Calculated properties

According to HSE03, hexagonal Al2B2Sb3P (P-6m2, #187) has a calculated band gap of 0.00 eV.

According to DFT-PBEsol, trigonal SnGeSi (P-3m1, #164) (-0.75% uniaxial strain parallel to [11-20]) has a calculated band gap of 0.00 eV.

At the vdW-DF-C09 level, monoclinic La2NiSnO6 (P2_1/c, #14) (AFM stacking of FM (001) layers) shows a calculated band gap of 1.09 eV.

According to GW (G₀W₀@PBE), orthorhombic BaTiO3 has a calculated band gap of 3.73 eV. As measured, BaTiO3 (perovskite, P4mm) has a band gap of 3.3 eV (approximate).

At the DFT-r2SCAN level, WO3 (Pm-3m) (+0.5% biaxial strain in the (001) plane) shows a calculated band gap of 0.88 eV. Experimentally, WO3 (P21/c) has a band gap of 2.6 eV (n-type).

According to GLLB-SC, rock-salt MgO (+1.6% biaxial strain parallel to (111), zero out-of-plane strain) has a calculated band gap of 7.54 eV. Measurements on unstrained MgO (rock-salt, Fm-3m) find a band gap of 7.8 eV (approximate).

According to DFT-HSE06, trigonal Ag3Bi2SbSe6 (P-3m1, #164) (+3.6% shear, axes [1-100] and [0001]) has a calculated band gap of 0.41 eV.

At the HSE06@PBE level, monoclinic ordered Hf0.5Zr0.5S2 (P2_1/m, #11) shows a calculated band gap of 1.87 eV.

At the HSE06@PBE level, triclinic Mg4Sn2SiGeN8 (P1, #1) shows a calculated band gap of 3.06 eV.

According to revPBE, orthorhombic ordered Sn0.5Ge0.5O (Cmc2_1, #36) has a calculated band gap of 1.50 eV.

According to DFT-r2SCAN, trigonal V3W4N7 (P3m1, #156) has a calculated band gap of 0.00 eV.

According to r2SCAN+D3(BJ), monoclinic BiSbS3 (Cm, #8) has a calculated band gap of 0.92 eV.

At the r2SCAN+D3(BJ) level, 4H-SnS2 (-0.8% (0001) biaxial strain) shows a calculated band gap of 1.45 eV. Experiment gives unstrained SnS2 (4-layer polytype, P63mc) a band gap of 2.22 eV (optical absorption).

According to DFT-PBEsol, PdIrSi2 (Pmm2) (on the lattice of PdNiSi2) has a calculated band gap of 0.00 eV.

At the WC level, hexagonal NiFe (P-6m2, #187) shows a calculated band gap of 0.00 eV.

According to DFT-PBEsol, tetragonal Zr2HfO6 (I4/mmm, #139) has a calculated band gap of 3.42 eV.

According to DFT-r2SCAN, chalcopyrite AgAlS2 (I-42d) (on the lattice of AgGaS2) has a calculated band gap of 2.45 eV. When unstrained AgAlS2 (chalcopyrite, I-42d) is measured, the band gap is 3.13 eV.

At the PW91 level, half-Heusler TiNiSn (F-43m, #216) shows a calculated band gap of 0.47 eV.

According to rev-vdW-DF2, tetragonal CdTeMoO6 (P-42_1m, #113) (+1.2% (001) biaxial strain) has a calculated band gap of 3.01 eV. As measured, unstrained CdTeMoO6 (tetragonal, P-421m) has a band gap of 3.59 eV.

At the SCAN level, Ge2C3 (R3m) (on the lattice of Si2C3) shows a calculated band gap of 0.00 eV.

At the HSE06@PBE level, trigonal ordered Cd0.25Zn0.75O (P3m1, #156) (uniaxial strain ∥ [0001]: +4.5%, transverse dimensions constant) shows a calculated band gap of 1.60 eV. As measured, Cd0.25Zn0.75O (alloy, P63mc) has a band gap of 2.46 eV (film, near-band-edge luminescence).

At the DFT-PBEsol level, orthorhombic PtNiGeSi (Pmn2_1, #31) (+1.2% (001) biaxial strain) shows a calculated band gap of 0.00 eV.

At the HSEsol level, cubic ordered AlAs0.25P0.75 (P-43m, #215) shows a calculated band gap of 1.89 eV.

At the DFT-r2SCAN level, tetragonal ordered In0.5Al0.5Sb (P-4m2, #115) (at p = 8 GPa) shows a calculated band gap of 0.99 eV.

At the DFT-PBE level, tetragonal HfVO4 (I-4m2, #119) (in the unit cell of TiVO4) shows a calculated band gap of 0.00 eV.

According to rSCAN, MgSnCSe (R3m) has a calculated band gap of 0.00 eV.

According to GLLB-SC, monoclinic GeC3O8 (C2, #5) (+3% (001) biaxial strain) has a calculated band gap of 7.08 eV.

At the PBE0 level, BeZn3S4 (R3m) shows a calculated band gap of 4.60 eV.

According to HSE06@PBE, tetragonal CdSnO2 (P4mm, #99) has a calculated band gap of 1.13 eV.

At the HSE06@PBE level, tetragonal MgGa2GeN4 (I-4, #82) (+1.5% biaxial strain parallel to (001), zero out-of-plane strain) shows a calculated band gap of 3.02 eV.

At the GW (G₀W₀@LDA) level, zinc-blende GaAs (-2% uniaxial strain parallel to [001]) (remark: doubtful: a single step from semilocal orbitals may not be sound here) shows a calculated band gap of 0.41 eV. When unstrained GaAs (zincblende, F-43m) is measured, the band gap is 1.4 eV.

At the LAK level, tetragonal SnO2 (P4_2/mnm, #136) (in the unit cell of TiO2) shows a calculated band gap of 4.31 eV. When SnO2 (P42/mnm) is measured, the band gap is 3.6 eV (n-type).